{"compound": "PtS2", "space_group": "P63mc", "measured": "PtS2 (P-3m1): volume 18.26 Å³/atom (diffraction)", "method": "rev-vdW-DF2", "cell volume per atom [Å3/atom]": 19.2}